First-principles data

optB88-vdW predicts that Hf1 Mo1 Se4 (P-3m1, trigonal) has a density of states N(E) averaged over approximately E_F ± 0.4 eV of 0.194 states/eV per atom. GW (G0W0 from PBE) gives Ga1 Sb1 (-0.8% uniaxial deformation along [001]) a calculated minimum vertical band gap of 1.003 eV. In the lab, unstrained Ga1 Sb1 (zinc blende, F-43m) shows a band gap of 0.73 eV (300 K, direct). DFT (r2SCAN) predicts that a 2D sheet of Mo1 S1 Se1 (under an in-plane biaxial strain of +1.5%) (remark: doubtful) has an ionization energy of 5.56 eV. DFT (PBE) gives W2MoGeSi5 (Cm) (+1.5% biaxial strain in the (001) plane) a mean atomic volume of 14.3 Å³/atom. SevenNet-0 (machine-learned potential) predicts that Bi1 Ge2 O6 Sc1 (Amm2, orthorhombic) has a frequency of the lowest Γ-point optical mode (negative values denote imaginary frequencies) of -124.2 cm^-1. DFT-LDA gives beta-HgS (remark: without LO-TO splitting) a highest Γ-point phonon frequency of 184 cm^-1. As measured, HgS (F-43m) has a highest zone-centre phonon of 177 cm⁻¹ (film, optical spectra). rev-vdW-DF2 predicts that Nb1 Re1 S8 W2 (P3m1, trigonal) (remark: doubtful: it includes the strain energy of another functional's geometry) has a ΔH_f of -0.86 eV atom⁻¹. rev-vdW-DF2 predicts that C3 Ge3 Si4 Sn2 (P3m1, trigonal) ((0001) plane strained biaxially by +3.6%, remaining dimensions unchanged) (remark: doubtful) has a shortest Ge nearest-neighbour distance of 2.303 Å. DFT (PBEsol) gives β-Si3N4 (P6_3/m, hexagonal) (biaxial ε_∥ = +0.75%, (11-20) plane) an ε_s of 8.2. Measurements on unstrained Si3N4 (β, P63/m) find a static permittivity of 7.9 (ceramic, 298 K). MACE-MPA-0 (machine-learned potential) predicts that Cu2 S1 (Pn-3m, cubic) (biaxial ε_∥ = -3%, (001) plane) has a strain energy of 0.726 meV atom⁻¹ and a mean in-plane normal stress in the tension-positive convention of -0.163 GPa. DFT-LDA gives hexagonal La2O2S (P-3m1) (+2.25% shear strain between [11-20] and [1-100]) a strain energy of 1.507 meV atom⁻¹ and a shearing stress (τ) of 1.131 GPa. hybrid DFT (HSE06) predicts that half-Heusler TiPtSn (F-43m, cubic) ((001) plane strained biaxially by +3%, remaining dimensions unchanged) has a calculated VBM–CBM gap of 1.19 eV. DFT (PBEsol) gives Co1 Cu3 (Cmmm, orthorhombic) (biaxial ε_∥ = +3%, (001) plane) a largest Cu–ligand distance in the first coordination shell of 2.596 Å and an ε_zz (z normal to the (001) plane) of -1.704 %. r2SCAN+D3(BJ)-ATM+SOC predicts that Li2 O6 Te1 Zr1 (R3, rhombohedral) has an electron effective mass m* of 0.77 m0. PET-OMat-S (machine-learned potential) predicts that Al2 Bi1 Ni4 Sb1 (Pm, monoclinic) (-1% uniaxial deformation along [001]) has a strain energy of 0.435 meV atom⁻¹ and a uniaxial stress σ (positive in tension) of -0.907 GPa. DFT (PBE) predicts that N2 Ni1 Rb1 Sc1 (P-4m2, tetragonal) has a crystal density of 3.825 g/cm3, an average nearest-neighbor distance ⟨d_NN⟩ of 2.274 Å, a lattice parameter a of 3.873 Å, a lattice constant c of 6.286 Å and an average distance from the Ni site to its 4 nearest neighbors of 2.068 Å.